First-principles data

formula, symmetry, theory, mean atomic volume [Å^3/atom], experimental value
Co₁₂In₄C₃, "P4/mmm, tetragonal", r²SCAN, 12, -
Sc₂ZrCo₂, "C2/c, monoclinic", r²SCAN, 18, -
K₃NaZn₂Sn₂, "Pm, monoclinic", r²SCAN, 33, -
MoMnGaN, "P3̄m1, trigonal", r²SCAN, 12, -
Ba₃SnP₄, "Pnma, orthorhombic", r2SCAN+rVV10, 29, -
LaPd2Zn9, I41/amd, r²SCAN, 16, -
Li₂Pb₃ThTe₆, "C2/m, monoclinic", r2SCAN+rVV10, 32, -
SrBiF₅, "Pbcm, orthorhombic", r²SCAN, 15, -
SrLa₃Al₈, "R3m, rhombohedral", r²SCAN, 23, -
PbZn(SeO4)2, R-3, r²SCAN, 13, -
VRuPd, "Cmc2₁, orthorhombic", r²SCAN, 14, -
NdPdBi, "F4̄3m, cubic", r2SCAN+rVV10, 26, -
Ag3Mn(IO3)6, P-1, r²SCAN, 15, "volume 14.88 Å³/atom (293 K, diffraction)"
V2CrMn3, P4/mmm, r²SCAN, 14, -
D022-MgAl₃, -, r²SCAN, 17, -
LiAgF₂, "C2/m, monoclinic", r²SCAN, 11, -
RbCuHgSe₂, "P2/c, monoclinic", r2SCAN+rVV10, 27, -
LaYRh₂B₂N₂, "P4mm, tetragonal", r²SCAN, 13, -
Cs₃InS₃, "C2/m, monoclinic", r2SCAN+rVV10, 37, -
MgRhIrAl, "F4̄3m, cubic", r²SCAN, 14, -
Li₅Si₂As₄, "C2/m, monoclinic", r²SCAN, 19, -
LaInMo₂O₈, "P3̄m1, trigonal", r2SCAN+U, 21, -
GaPSe₃S, "P1, triclinic", r2SCAN+rVV10, 25, -
PtTeI₂, "P2₁/m, monoclinic", r2SCAN+rVV10, 30, -